Computed values

1. AgC5N6H3 (P21/c): DFT (LDA) V/N 9.7 A^3/atom [experimental value: volume 10.72 Å³/atom (273 K, diffraction)]
2. Hf2Zr2Al3 (P6/mmm): DFT (LDA) (remark: doubtful: it includes the strain energy of another functional's geometry) formation energy per atom -0.42 eV/atom